First-principles data

ordered Zr0.5Ti0.5Si (Amm2) by r²SCAN → electron-phonon coupling strength λ 0.162, mean free path of electrons at 300 K 15.79 nm
Ag2B (Immm) by r2SCAN-L → average DOS within approximately ±0.4 eV of the Fermi level 0.435 states/eV per atom
Sc3Sb2Se (P-3m1) by PBEsol → elastic constant C33 117.7 GPa, elastic constant C44 63.74 GPa, intraband plasma frequency ωp (isotropic average) 3.415 eV, in-plane Drude plasma frequency 3.768 eV, ωp ∥ c 2.569 eV, direction-averaged ρλ 23.85 10⁻¹⁶ Ω m²
Al4BAs3Sb2 (R3m) by PET-OMat-S (machine-learned potential) → bulk modulus 60 GPa
ordered AlAs0.25Sb0.75 (I-42m) by PBEsol → atomic volume 27 Å3/atom
SnHfZn2Mg2O8 (C2/m) by SevenNet-l3i5 (machine-learned potential) → isotropic shear modulus μ (Hill approximation) 63.63 GPa, VRH-averaged elastic modulus E 165.1 GPa, Poisson's ratio (Hill) 0.297, longitudinal acoustic velocity (polycrystalline average) 6.070 km s⁻¹, polycrystalline transverse sound velocity 3.260 km s⁻¹, ΘD (elastic) 473.7 K
CoAg5 (Cmmm), on the lattice of PtAg5 by HSEsol → theoretical bandgap energy 0.0 eV
AlYCO (P63mc) by vdW-DF2 → enthalpy of formation -2.0 eV per atom
cadmium thioindate (CdIn2S4) (I-42m), [001]–[100] shear strain: +4.5% by r²SCAN → lowest optical phonon frequency at Γ (imaginary shown as negative) 67.25 cm-1, average high-frequency dielectric constant 5.425, mean long-wavelength refractive index 2.329 [experimental value: unstrained CdIn2S4 (Fd-3m): refractive index = 2.55; unstrained CdIn2S4 (Fd-3m): electronic permittivity = 6.5]
Zr3CuZn2 (P4/mmm) by PBEsol → bulk modulus 121 GPa
BiAuNaRb (Ama2) by DD-r2SCANH → theoretical lowest direct band-gap energy E_dir 1.371 eV
lead(IV) fluoride (PbF4) (I41/amd) by r²SCAN (remark: without LO-TO splitting) → ω_max(Γ) 518 cm-1
chalcopyrite BeCN2 by HSE06 (remark: doubtful) → enthalpy of formation -0.5 eV per atom
Sb4Se4TeS (P2/m), -1.5% biaxial strain in the (001) plane by rVV10 → theoretical bandgap energy 0.0 eV
Zr3Sr2O8 (C2/m) by HSE06 → atomic volume 15 Å3/atom
ordered Sn0.125Si0.875 (Cm) by PBEsol (remark: without LO-TO splitting) → ω_max(Γ) 499 cm-1
LiC2HO2 (P-1), +3% uniaxial strain along [100] by HISS → theoretical bandgap energy 5.3 eV
Al3NiIr2Ti3 (P-62m) by HSE06 → elastic constant C33 307.7 GPa, elastic constant C44 117.4 GPa, Poisson's ratio (Hill) 0.266, longitudinal acoustic velocity (polycrystalline average) 6.253 km s⁻¹, polycrystalline transverse sound velocity 3.533 km s⁻¹, ΘD (elastic) 478.8 K
Mg5CaSe6 (C2/m), +1% (100) biaxial strain by r²SCAN → a 6.776 Å, unit-cell parameter b 11.91 Å, lattice constant c 6.868 Å, calculated density 4.045 g/cm3, average distance from each atom to its closest neighbor 2.723 Å, shortest center-to-vertex distance in the Ca coordination polyhedron 2.885 Å
trigonal Ge2Bi2Te5 by r2SCAN+rVV10 → enthalpy of formation -0.2 eV per atom [experimental value: formation enthalpy = -210 kJ/mol (powder, 298 K, EMF of concentration cells)]
ordered Hf0.5Zr0.5V5 (C2/m) by r2SCAN+SOC → average DOS within approximately ±0.4 eV of the Fermi level 1.562 states/eV per atom
RuMoVTa (F-43m) by LDA → atomic volume 14 Å3/atom
FeLa2LiO6 (R-3) by r²SCAN (remark: not the ground state) → max. atomic spin moment ms 2.461 Bohr magnetons
CrGa2 (P6/mmm) by r²SCAN → lowest optical phonon frequency at Γ (imaginary shown as negative) 38.64 cm-1
AgCuZnSiTe4 (I-4) by HISS → theoretical bandgap energy 1.8 eV
NiAs-type SnCu (P63/mmc), +1% biaxial strain in the (0001) plane by HSE06 → atomic volume 19 Å3/atom [experimental value: unstrained SnCu (P63/mmc): volume = 19.33 Å³/atom (diffraction)]
Ni2TiCoN (P4/mmm) by MACE-MPA-0 (machine-learned potential) → atomic volume 11 Å3/atom
AlZnY2 (Immm) by r²SCAN → a 5.074 Å, unit-cell parameter b 5.077 Å, lattice constant c 7.188 Å, calculated density 4.845 g/cm3, average distance from each atom to its closest neighbor 3.109 Å, mean Al–neighbor distance (8 nearest neighbors) 3.110 Å
MoTa3 (Cmcm) by PBEsol+DMFT → largest paramagnetic-state d-shell local moment at long times 0.103 Bohr magnetons, max. d-shell μ_inst 1.734 Bohr magnetons, effective mass enhancement 1.021
Y3GaSe2 (Immm), +2% biaxial strain in the (001) plane by revTPSS → average DOS within approximately ±0.2 eV of the Fermi level 0.251 states/eV per atom
ordered Ga0.8Al0.2P0.4As0.6 (R3m), +3% (0001) biaxial strain by HSE06 → atomic volume 23 Å3/atom
Al4NiTi (Amm2) by PBEsol → enthalpy of formation -0.4 eV per atom